Simulation summary

r2SCAN run on TlAc3O6 (Cmc2_1) finished: volume = 18 Å³ per atom
r2SCAN run on ZnZr8N4 (I4/m) finished: volume = 16 Å³ per atom
r2SCAN run on Ba2CoO4 (Pnma) finished: volume = 17 Å³ per atom [experiment: volume = 16.52 Å³/atom (diffraction)]
r2SCAN run on SrCa3O4 (Cmmm) finished: volume = 15 Å³ per atom